First-principles data

HSE06+D3 predicts that ordered GaTe₀.₅S₀.₅ (P3̄m1, trigonal) (+1.6% [11̄00] uniaxial strain, lateral dimensions fixed) has an average nearest-neighbour interatomic distance of 2.468 angstrom, a minimum distance from S to its nearest neighbors of 2.413 angstrom and a longest S–X distance (X = first-shell neighbor) of 2.432 angstrom. DFT (PBEsol) gives ordered Ge₀.₂₅Sn₀.₇₅O₂ (P2/m, monoclinic) (remark: doubtful) a static k value of 13.4. r2SCAN meta-GGA predicts that RbAg3S2 (C2/m) has a unit-cell edge length a of 16.06 angstrom, a b-axis length of 4.298 angstrom, a unit-cell parameter c of 8.863 angstrom, a crystallographic density Dx of 5.640 g cm⁻³, an average nearest-neighbour interatomic distance of 2.654 angstrom and a β (conventional cell) of 114.4 deg. Experimentally, RbAg3S2 (C2/m) has a = 16.13, b = 4.306, c = 8.77 Å (Guinier powder X-ray diffraction, on the paper's own axes). r2SCAN meta-GGA gives V2WSiGe5 (P1) (-3.6% uniaxial strain along [010]) a longest V–X distance (X = first-shell neighbor) of 2.826 angstrom and an average Poisson strain of 0.706 %. MS0 gives ScTi4Al5 (P4/mmm) (on the lattice of ScTi4In5) a N(E) within ~0.2 eV of EF of 0.643 states/eV per atom, a spin polarisation near the Fermi level of -1.32 % and a maximum local spin moment of 0.891 Bohr magnetons. HSE06 hybrid DFT gives Rb₂AgRhF₆ (Fm3̄m, cubic) a unit-cell edge length a of 8.777 angstrom, a crystallographic density Dx of 4.870 g cm⁻³ and an average nearest-neighbour interatomic distance of 2.251 angstrom. HSE06 hybrid DFT predicts that Sr₂BiI (R3̄m, rhombohedral) has a ΘD (elastic) of 148.8 K. DFT (PBEsol) gives Zr₂Ga₃ (Cmcm, orthorhombic) a crystallographic density Dx of 7.241 g cm⁻³, an average nearest-neighbour interatomic distance of 2.584 angstrom, a unit-cell edge length a of 3.596 angstrom, a b-axis length of 24.81 angstrom, a unit-cell parameter c of 4.025 angstrom and a mean distance between the Zr site and its first-shell neighbors of 2.996 angstrom. DFT-LDA gives L12 PtCu₃ a N(E) within ~0.2 eV of EF of 0.464 states/eV per atom. HSE06 hybrid DFT predicts that K₂CdTiO₄ (I4̄, tetragonal) (sheared by +3.38% between the [001] and [110] axes) (remark: doubtful: it relaxed to a cell whose proportions differ from the given one's by over 8%) has a calculated band gap of 4.51 eV. SevenNet-0 (machine-learned potential) predicts that Co₈Mn₃FeGa₄ (Pm3̄m, cubic) has an E_f of -0.25 eV per atom. DFT (PBEsol) predicts that Cr5NiTe8 (P2/m) has a V/N of 22.0 Å^3/atom. DFT (PBEsol) gives CuBSSe (Cc) (+0.8% biaxial strain in the (100) plane) a harmonic mean of the directional hole effective masses of 0.356 m0, a median energy of optical transitions of 4.789 eV, a strain energy of 1.329 meV atom⁻¹ and a ⟨σ∥⟩ (tension positive) of 1.821 GPa. ωB97X predicts that CaAgSb (Pnma) (+1.5% biaxial strain in the (001) plane) has an energy at which optical absorption first reaches 10 per micrometre of 5.279 eV, a reflectance at 589 nm of 20.45 %, a refractive index at 589 nm of 2.651, a 589 nm extinction coefficient of 0.000, a refractive index at 193 nm of 4.305 and a 193 nm extinction coefficient of 1.692. DFT (PBEsol) gives Al₅BNP₃As₂ (Pm, monoclinic) (-1% equibiaxial strain in (100)) a V/N of 17.4 Å^3/atom. DFT (PBEsol) gives MgCd₆S₇ (R3m, rhombohedral) (+1.5% equibiaxial strain in (0001)) a V/N of 24.9 Å^3/atom. rev-vdW-DF2 predicts that W₃VSe₈ (P6̄m2, hexagonal) (+0.8% equibiaxial strain in (101̄0)) has a net magnetic moment μ of 0.07 μB/atom. vdW-DF3-opt2 predicts that Rb₂GeBr₂I₂ (I4/mmm, tetragonal) (-2% equibiaxial strain in (001)) has a calculated band gap of 1.22 eV. HSE06 hybrid DFT predicts that MgGa (C2/m) has a N(E) within ~0.2 eV of EF of 0.326 states/eV per atom and an average Fermi velocity of 11.58 10⁵ m/s. DFT (PBEsol) gives GaAl2BAs4 (Imm2) a N(E) within ~0.2 eV of EF of 0.419 states/eV per atom. DFT (PBEsol) predicts that Hf2Ir2Co2InGa (P-4m2) (P-4m2 order with 100% unlike pairs) has a calculated band gap of 0.00 eV. GFN1-xTB (tight binding) predicts that SC16 GaAs (Pa-3) (+2% uniaxial strain along [110], other dimensions held) has a strain energy of 2.545 meV atom⁻¹ and a uniaxial stress (tension positive) of 1.809 GPa. DFT (PBEsol) gives Fe₅Co₅PtNi (Imm2, orthorhombic) (-1% equibiaxial strain in (001)) a V/N of 11.3 Å^3/atom. GAM gives Zr₂MnIr₂NiAl₂ (Fmm2, orthorhombic) a N(E) within ~0.4 eV of EF of 0.657 states/eV per atom.